Calculated properties

PbSnO3 (Fd-3m) by r²SCAN -> cell volume per atom 15.0 Å³/atom [measured: volume 15.39 Å³/atom (diffraction)]
sodium zinc tin sulfide Na2ZnSnS4 (No. 82) by HSE06 -> calculated E_gap 3.10 eV [measured: band gap 3.1 eV (tetragonal)]
ruthenium rhodium arsenide RuRhAs (No. 129) by r²SCAN -> cell volume per atom 15.4 Å³/atom
LaRh2Zn3 (P6/mmm) by r²SCAN -> heat of formation -0.57 eV/atom
potassium arsenide K2As (No. 136) by HSE06 -> calculated E_gap 1.01 eV
Ta5Ni4Os3 (P4/mmm) by r²SCAN -> B_0 274 GPa
LuOF (No. 129) by HSE06 -> calculated min. direct gap 6.46 eV
BeSO4 (No. 9) by PBE0 -> calculated min. direct gap 9.65 eV, mass per unit volume 2.38 g/cm³ [measured: BeSO4 (tetragonal, I-4): density 2.443 g/cm³]
LiMgPO4 (No. 62) by GW (G0W0 from r2SCAN) -> calculated E_gap 9.41 eV
cesium palladium antimonide Cs2PdSb2 (No. 63) by r²SCAN -> calculated E_gap 1.01 eV
Cs2La3Bi3F20 (Fmm2) by HSE06 -> net magnetic moment μ 0.00 μB per atom
Cs2MnFeCl6 (P-3m1), element: Fe by PBEsol+U+V -> mean linear-response U 5.34 eV, average intersite interaction V with the ligands from linear-response theory -0.05 eV, d-projected weight at the valence-band maximum (VBM) within PBEsol+U+V 21 %
ruthenium arsenide RuAs3 (No. 204) by PBE -> net magnetic moment μ 0.00 μB per atom
CrFeP2 (P21/m) by r²SCAN -> largest atomic magnetic moment 1.88 μ_B, μ_0M 0.00 T, abs((N_↑ − N_↓)/(N_↑ + N_↓)) at E_F 0.0 %, energy advantage of parallel spin alignment over the best alternative arrangement -27 meV per magnetic atom
ordered CsSr0.5Ca0.5H3 (No. 225) by r²SCAN -> net magnetic moment μ 0.00 μB per atom
Sr2OTe (P4/nmm) by r2SCAN+rVV10 -> heat of formation -2.54 eV/atom
potassium uranium oxide K2UO4 (No. 139) by HSE06 -> calculated min. direct gap 4.10 eV
BaSn2 (P63/mmc) by r²SCAN -> net magnetic moment μ 0.00 μB per atom
zinc molybdenum nitride Zn3MoN4 (No. 121) by r2SCANh -> net magnetic moment μ 0.00 μB per atom
Ni2(BO3)(BrO3) (R3) by r2SCAN+U -> cell volume per atom 10.3 Å³/atom
TiSCl (No. 59) by r2SCAN+rVV10 -> cell volume per atom 19.9 Å³/atom
beta-KTe (P63/mmc) by r2SCAN+rVV10 -> heat of formation -1.00 eV/atom
Mn2O3F (No. 38) by r2SCAN+rVV10 -> net magnetic moment μ 0.00 μB per atom
silver iridium fluoride AgIrF6 (No. 148) by r2SCAN+rVV10 -> calculated E_gap 0.00 eV
ruthenium phosphide Ru2P (No. 62) by r²SCAN -> cell volume per atom 13.1 Å³/atom [measured: volume 13.09 Å³/atom (diffraction)]
Li2ReO3 (C2/m) by r²SCAN -> cell volume per atom 8.6 Å³/atom [measured: Li2ReO3 (R3c): volume 8.79 Å³/atom (diffraction)]
strontium gallium niobium oxide Sr2GaNbO6 (No. 87) by HSE06 -> calculated E_gap 5.06 eV [measured: band gap 3.8 eV (powder, diffuse reflectance)]
indium tantalum sulfide InTaS2 (No. 187) by PBEsol with the coupling to phonons -> electronic specific heat coefficient γ 4.55 mJ/(mol K²)
chalcopyrite AgAlTe2 by r²SCAN -> heat of formation -0.44 eV/atom
rubidium thallium selenide RbTlSe2 (No. 140) by HSE06 -> calculated min. direct gap 1.99 eV
Mn9Al2Si8O24(OH)8 (No. 2) by r2SCAN+U+rVV10 -> mass per unit volume 3.53 g/cm³, formation energy with respect to competing phases -5 meV atom⁻¹ [measured: density 3.48 g/cm³ (akatoreite, single crystal)]
YNiPt intermetallic (No. 194) by r²SCAN -> modulus of rigidity 37 GPa, Young's modulus (Y) 100 GPa